With DFT-LDA, we obtain for D022 TiAl3 [I4/mmm] (6 GPa) a calculated E_gap of 0.00 eV. Experiment gives TiAl3 (phase not stated) at ambient pressure a band gap of 0 eV (metallic, no gap).
Calculations on cubic F3 H1 Na4 [Pm-3m] with GGA-PBE yield a calculated E_gap of 5.14 eV.
Calculations on cubic ZnSe (1 GPa) with GGA-PBEsol yield a calculated E_gap of 1.30 eV. As measured, ZnSe (zincblende, F-43m) at ambient pressure has a band gap of 2.7 eV (298 K).
With rev-vdW-DF2, we obtain for antifluorite Li2S [Fm-3m] (+3% biaxial strain in the (110) plane) a calculated E_gap of 3.24 eV.
With GW (G₀W₀@LDA), we obtain for rock-salt LiCl [Fm-3m] (+3.6% biaxial strain in the (001) plane, other dimensions held) a calculated E_gap of 8.77 eV. Experimentally, unstrained LiCl (NaCl structure, Fm-3m) has a band gap of 9.4 eV.
Calculations on Zn2STe [P-4m2] (+3% biaxial strain in the (001) plane, other dimensions held) with HSEsol yield a calculated E_gap of 1.74 eV. When unstrained ZnS0.5Te0.5 (alloy) is measured, the band gap is 2.36 eV.
With GW (G₀W₀@PBE), we obtain for SrAlSiH [P3m1] (-1.5% biaxial strain in the (0001) plane) a calculated E_gap of 1.07 eV. In the lab, unstrained SrAlSiH (P3m1) shows a band gap of 0.63 eV (powder, optical absorption).
With vdW-DF-C09, we obtain for cubic intermetallic AuGa2 [Fm-3m] a calculated E_gap of 0.00 eV. Experimentally, it has a band gap of 0 eV (CaF2 type, a metal, no gap).
With GW (G₀W₀@PBEsol), we obtain for rhombohedral Al1 B1 N2 [R3m] a calculated E_gap of 4.35 eV.
Calculations on LaH [P63/mmc] with GGA-PBEsol yield a calculated E_gap of 0.00 eV.
With GGA-PBE, we obtain for cubic tantalum niobium carbide Ta3NbC4 [Pm-3m] a calculated E_gap of 0.00 eV.
Calculations on 2H-SnS2 [P-3m1] (-0.8% biaxial strain in the (0001) plane) with GW (G₀W₀@PBE) yield a calculated E_gap of 2.04 eV. Measurements on unstrained SnS2 (hexagonal, P-3m1) find a band gap of 2.22 eV (300 K).
With GGA-PBEsol, we obtain for trigonal Be1 S2 Se1 Zn2 [P3m1] (+3% (0001) biaxial strain) a calculated E_gap of 1.89 eV.
Calculations on LiC [Immm] with HSE06@PBE yield a calculated E_gap of 4.67 eV.
With GGA-PBE, we obtain for K3AuO [Pm-3m] a calculated E_gap of 0.52 eV.
Calculations on CaBe2Sb2 [P-3m1] with WC yield a calculated E_gap of 0.22 eV.
Calculations on cubic AlP with HSE06@PBE yield a calculated E_gap of 2.31 eV. Measurements on it find a band gap of 2.5 eV (4 K, excitonic edge of the indirect gap).
With HSE06@PBE, we obtain for rhombohedral potassium beryllium arsenide K4BeAs2 [R-3m] a calculated E_gap of 1.59 eV.
Calculations on trigonal calcium beryllium phosphide CaBe2P2 [P-3m1] with PBEsol+D3(BJ) yield a calculated E_gap of 0.66 eV.
With PBE0@PBE, we obtain for Cs2AgInCl6 double perovskite a calculated E_gap of 3.18 eV.
Calculations on rhombohedral C2 Si1 Zr1 [R3m] (5 GPa) with PBE0@PBE yield a calculated E_gap of 2.41 eV.
Calculations on rhombohedral copper indium gallium oxide Cu2InGaO4 [R-3m] with HSEsol yield a calculated E_gap of 1.81 eV.
Calculations on KO3Cl phase II [R3m] with GW (G₀W₀@PBE) yield a calculated E_gap of 8.58 eV. In experiments on KO3Cl (P21/m), the band gap is 8.0 eV (reflection and photoemission yield spectra).
With GW (G₀W₀@PBE), we obtain for rhombohedral Ba1 C1 O3 [R3m] (+4.5% uniaxial deformation along [0001], cell otherwise fixed) a calculated E_gap of 6.72 eV.
Calculations on B2 CoAl (12 GPa) with AM05 yield a calculated E_gap of 0.00 eV. In experiments on CoAl (Pm-3m) at ambient pressure, the band gap is 0 eV (metallic, no gap).
Calculations on orthorhombic magnesium scandium boride MgScB4 [Pmmm] with DFT-LDA yield a calculated E_gap of 0.00 eV.
Calculations on cubic Al1 As4 B3 [P-43m] with revTPSS yield a calculated E_gap of 0.82 eV.
With r²SCAN, we obtain for marcasite FeS2 [Pnnm] a calculated E_gap of 1.25 eV.
Calculations on cubic BAs (+2.4% (111) biaxial strain) with WC yield a calculated E_gap of 0.97 eV. In experiments on unstrained BAs (zincblende, F-43m), the band gap is 1.82 eV.
With DFT-LDA, we obtain for Nowotny–Juza LiZnAs a calculated E_gap of 0.77 eV. In experiments on LiZnAs (F-43m), the band gap is 1.51 eV.
Calculations on rhombohedral Al4C3 [R-3m] (-1% biaxial strain in the (0001) plane) with GGA-PBEsol yield a calculated E_gap of 1.22 eV. Experimentally, unstrained Al4C3 (R-3m) has a band gap of 2.0 eV (approximate value).
Calculations on hexagonal lithium iodide LiI [P6_3mc] (under +4.5% shear between [11-20] and [0001]) with PBE+SOC yield a calculated E_gap of 4.13 eV. In experiments on LiI (P63mc), the optical gap is 6.12 eV (film, exciton spectrum).